We ran DFT (r2SCAN) on a neutral Al-on-Rh antisite defect (site 1 of 2) in Ti6Rh7Al16 (Fm-3m) (supercell size: 29 atoms) and found that its mean outward NN displacement Δr around the defect is 0.090 Å and its max. displacement of host atoms is 0.090 Å. We ran GFN1-xTB (tight binding) on a neutral Nb-on-W antisite (site 3 of 3) in NbW3S5Se3 (P3m1) (36-atom cell) and found that its electronic DOS in a window of about ±0.4 eV centered on the Fermi energy is 0.445 states/eV per atom. When a Ga-on-Zn substitution in La6Ru2Zn (C2/m) (on 1 of 4 sublattice sites) is calculated with WC, the electronic DOS in a window of about ±0.4 eV centered on the Fermi energy is 1.006 states/eV per atom. We ran r2SCAN+SOC on a neutral vacant Be site (site 2 of 3) in Be12Pd (I4/mmm) (Be-rich environment, 52 atoms per supercell) and found that its E_f is 0.39 eV. We ran HSE06+D3(BJ) on Br substituting for S (site 3 of 7) in TaW3S7Te (P1) (1 in 14) and found that its substitution energy is 0.19 eV. We ran HSE03 on the (311) surface plane of face-centered cubic iridium (thickness t = 13.9 Å) and found that its electronic DOS in a window of about ±0.2 eV centered on the Fermi energy is 0.870 states/eV per atom. When the (101) surface plane of RbSrCl2Br (P4/mbm) (thickness t = 7.0 Å) is calculated with hybrid DFT (HSE06) (remark: doubtful: the cells may differ in a second way, such as a distortion that only some of them made, so their differences needn't come from the stated change), the EA is 1.40 eV. We ran DFT (LDA) on a (100) film of IrPTe (about 10 Å thick (on the ordered crystal's own axes), with S for the outermost Te) and found that its work function φ is 5.15 eV. We ran DFT (LDA) on a freestanding sheet of MgMoF6 (C2/m) (number of layers: 1) and found that its work function φ is 6.10 eV. We ran DFT (PBEsol) on the (101) surface plane of Sc4NbCo5 (P4/mmm) (thickness t = 12.1 Å) and found that its electronic DOS in a window of about ±0.2 eV centered on the Fermi energy is 0.799 states/eV per atom, its spin polarisation near the Fermi level is 15.91 % and its max. atomic spin moment ms is 0.942 μ_B. We ran PBEsol+DMFT on a neutral vacant Nb site in barium manganese niobate (P-3m1) (supercell size: 30 atoms) and found that its max. long-lived d moment (PM state) is 2.980 μ_B and its largest unscreened (instantaneous) d-shell local moment is 3.183 μ_B. In the lab, MgCe2Si2 (P4/mbm) shows an ordered moment of 1.4 μB (for Ce, at 2 K, by neutron diffraction, on a single crystal). We ran DFT (r2SCAN) on MgCe2Si2 (P4/mbm) and found that its electronic DOS in a window of about ±0.4 eV centered on the Fermi energy is 1.378 states/eV per atom and its max. atomic spin moment ms is 0.820 μ_B. When a Hf-on-Pb substitution in lead diselenide (I4/mcm) (on 1 of 8 sublattice sites) is calculated with SCAN+rVV10 (remark: doubtful), the substitution energy is -1.09 eV. We ran hybrid DFT (HSE06) on Au substituting for Hf in tetragonal SrHfO3 (I4/mcm) (1 in 8) (remark: doubtful: it includes the strain energy of another functional's geometry) and found that its substitution energy is 13.01 eV. We ran BEEF-vdW on the (11-20) surface plane of Mg4Pd2GaAl (P-6m2) (thickness t = 10.9 Å) (remark: doubtful: it includes the strain energy of another functional's geometry) and found that its surface energy σ is 1.07 J/m2. When MgLu2TiO6 (R-3) is calculated with DFT (PBEsol) (remark: doubtful), the effective mass of electrons is 2.13 m0.